First-principles data

Task: estimate the HSE06+D3(BJ) result for C12H8AgN5O3 (C2) (at 2 GPa).
Answer: cell volume per atom 9.9 Å³ per atom
Measurements on C12H8AgN5O3 (C2) at ambient pressure find a volume of 11.46 Å³/atom (293 K, diffraction).

Task: estimate the PBEsol result for Pb7STe6 (R-3m).
Answer: cell volume per atom 32.2 Å³ per atom

Q: What does SevenNet-l3i5 (machine-learned potential) give for VAu (P4/mmm) (-1.5% uniaxial strain along [001])?
A: The cell volume per atom is 15.8 Å³ per atom.

Q: What does SOGGA11 give for Co5Al (P-62m)?
A: The cell volume per atom is 11.7 Å³ per atom.

Q: What does r²SCAN give for Mg5AgIn (P4/mmm)?
A: The cell volume per atom is 21.9 Å³ per atom.

Task: estimate the r²SCAN result for SrCu2GeS4 (P3221).
Answer: cell volume per atom 20.7 Å³ per atom
In the lab, SrCu2GeS4 (P32) shows a volume of 20.81 Å³/atom (diffraction).

Q: What does MACE-MPA-0 (machine-learned potential) give for Hf2ZnAl (P4/mmm)?
A: The cell volume per atom is 18.4 Å³ per atom.

Q: What does HSE06 give for TiGeO4 (I-4)?
A: The cell volume per atom is 21.3 Å³ per atom.